Simulation summary

compound, space group, experiment, theory, remark, calculated Eg (direct) [eV]
titanium(IV) oxide (TiO2), Pnma, "TiO2 (anatase, I41/amd): smallest direct gap 3.98 eV (experiment quoted from earlier work)", GFN1-xTB (tight binding), doubtful: it relaxed to a cell whose proportions differ from the given one's by over 8%, 2.125